DFT results

When zinc cadmium telluride (ZnCd5Te6) [P31m, no. 157] (-1% biaxial strain in the (0001) plane) is calculated with DFT-PBEsol, the E_strain is 1.640 meV per atom and the average of the two in-plane principal stresses (tension taken as positive) is -0.790 GPa. When tungsten molybdenum sulfide (WMoS4) [P-3m1, no. 164] (+0.5% biaxial strain in the (0001) plane) is calculated with PBE+D3(BJ), the lattice strain Δd/d0 of the (0001) planes is -0.165 %. When indium gallium selenide (InGa3Se4) [P3m1, no. 156] is calculated with PBE+D3(BJ), the mean atomic volume is 25.6 A^3/atom. We ran PBE+U on silver cobalt manganese oxide (Ag2CoMn3O8) [R3m, no. 160] and found that its largest atomic spin magnetic moment is 3.420 Bohr magnetons. We ran SCAN on an isolated sheet of BiSbSeTe2 (+2% biaxial strain in its plane) and found that its IP is 5.45 eV. When SbCl3 [P63] is calculated with DFT-HSE06, the calculated minimum direct band gap is 4.202 eV. We ran PBE+D3(BJ) on VOF3 [P21/c] (-1.5% biaxial strain in the (010) plane) and found that its calculated minimum direct band gap is 3.351 eV. When intermetallic AgCu2Al3 [P4/mmm, no. 123] is calculated with PET-OMat-S (machine-learned potential) (remark: without LO-TO splitting), the ω_max(Γ) is 259 cm^-1. We ran DFT-r2SCAN on Si2GeN4 [P1, no. 1] (+1% uniaxial strain along [010], other dimensions held) and found that its total (electronic + ionic) dielectric constant is 8.2. We ran r2SCAN+rVV10 on Al2NP [R3m] (+2% biaxial strain in the (0001) plane) and found that its E_strain is 9.116 meV per atom and its average of the two in-plane principal stresses (tension taken as positive) is 4.834 GPa. When Ge5Sn [P-62m, no. 189] is calculated with MACE-MPA-0 (machine-learned potential), the lowest optical-branch frequency at the BZ center (negative for an imaginary mode) is 65.18 cm^-1. When YNiB2C2 [I4/mmm, no. 139] is calculated with DFT-PBE, the length of lattice vector a is 7.613 Å and the lattice parameter c is 7.952 Å. When silver nickel fluoride (AgNi2F7) [C2/c, no. 15] is calculated with PBE+U, the formation energy from the elements is -1.85 eV atom⁻¹. When Cr2SeTe [P3m1, no. 156] is calculated with DFT-PBE (remark: not the ground state), the formation energy from the elements is -0.10 eV atom⁻¹. When WMoSe4 [P-6m2] (+2.4% biaxial strain in the (0001) plane, other dimensions held) is calculated with PBE+D3(BJ), the lowest optical-branch frequency at the BZ center (negative for an imaginary mode) is 25.18 cm^-1. We ran PET-MAD-S 1.6 (machine-learned potential) on Mg2Cd4SeTe5 [Pmm2, no. 25] (remark: without LO-TO splitting) and found that its ω_max(Γ) is 288 cm^-1. We ran AM05 on zirconium aluminum carbide (Zr5Al2C3) [R-3m, no. 166] (remark: doubtful: it includes the strain energy of another functional's geometry) and found that its formation energy from the elements is -0.78 eV atom⁻¹. We ran PW91 on tin germanide (Sn5Ge7) [P3, no. 143] and found that its density of states N(E) averaged over approximately EF ± 0.4 eV is 0.104 states/eV per atom. We ran DFT-r2SCAN on V2O5 [P21/c] and found that its mean atomic volume is 13.9 A^3/atom. Experimentally, V2O5 (Pmmn) has a volume of 12.91 Å³/atom (diffraction). We ran optB88-vdW on cobalt nickel silicide (CoNiSi4) [R-3m, no. 166] (+1% uniaxial strain along [1-100]) and found that its density of states N(E) averaged over approximately EF ± 0.4 eV is 0.211 states/eV per atom. When Al2B2As3P [P-6m2, no. 187] is calculated with PET-MAD-S 1.6 (machine-learned potential) (remark: doubtful: it includes the strain energy of another functional's geometry), the formation energy from the elements is 0.41 eV atom⁻¹. When PtAg2Cu3 [Cm] is calculated with PET-OMAD-S (machine-learned potential), the formation energy from the elements is 0.04 eV atom⁻¹. When an isolated sheet of zirconium platinum sulfide (ZrPtS4) (-0.8% uniaxial strain along a shortest lattice vector) is calculated with DFT-PBE, the IP is 6.06 eV. When GaB3N2As2 [Pmm2, no. 25] (at 4 GPa) is calculated with DFT-HSE06, the calculated Eg is 0.75 eV.